DFT results

Cu1 Ga1 Ta4 (I422); LDA (remark: doubtful: it includes the strain energy of another functional's geometry); heat of formation -0.08 eV atom⁻¹
Ni4 Pd1 Pt3 (I4/mmm); r²SCAN; density of states within about 0.2 eV of the Fermi energy 0.976 states/eV per atom; spin polarisation near the Fermi level -62.98 %; maximum local spin moment 0.955 μ_B
Cu2 S1 Te3 Y2 (Cm); PBEsol (remark: doubtful: the gap is so narrow that the bands may be inverted); directionally averaged hole effective mass (harmonic mean) 0.192 mₑ
Ge1 Pd5 Pt1 Si2 (Amm2); MACE-MPA-0 (machine-learned potential) (remark: without LO-TO splitting); highest optical phonon frequency at Γ 372 cm^-1
Ag1 Cs1 F6 (R-3m), at 1.5 GPa; PET-OMat-S (machine-learned potential); volume per atom 17.9 Å3/atom
BaCa2MgO (P4/mmm), on the lattice of BaSr2MgO; HSE06; theoretical band-gap energy 0.00 eV
Mg1 Sc1 Zn2 (Fm-3m); PBEsol; λ 0.254; mean free path le of conduction electrons at 300 K 12.65 nm
Ga1 Ru1 Sr2 (R3m); r²SCAN (remark: doubtful); avg. Fermi velocity vF 3.427 10⁵ m/s
Ba1 Ca3 Se4 (Pm-3m); HSE06 (remark: doubtful: it includes the strain energy of another functional's geometry); mixing energy relative to BaSe and CaSe in the Fm-3m structure 94.19 meV per atom
LaPd2GeSi (I4mm); vdW-DF3-opt2; volume per atom 18.8 Å3/atom
antiperovskite Ca3SnO; B1WC; theoretical band-gap energy 0.47 eV
SbNbO4 (I41/a); HSE06; theoretical lowest direct bandgap 3.140 eV; vs measured: SbNbO4 (Pna21): band gap = 3.1 eV (powder, diffuse reflectance)
rock salt ZrO (Fm-3m); MACE-MPA-0 (machine-learned potential); maximum zone-centre phonon frequency ω_max of the modelled cell 367.1 cm^-1
Cd3Zn3Se2Te4 (Cm); MACE-MPA-0 (machine-learned potential); lowest zone-center optical phonon frequency (negative if imaginary) 26.75 cm^-1
Fe1 Rh2 Zr3 (P4/mmm); PBEsol; magnetization M 0.11 μB/atom
Cd2Al2SiGeN6 (P1); HSE06; heat of formation -0.71 eV atom⁻¹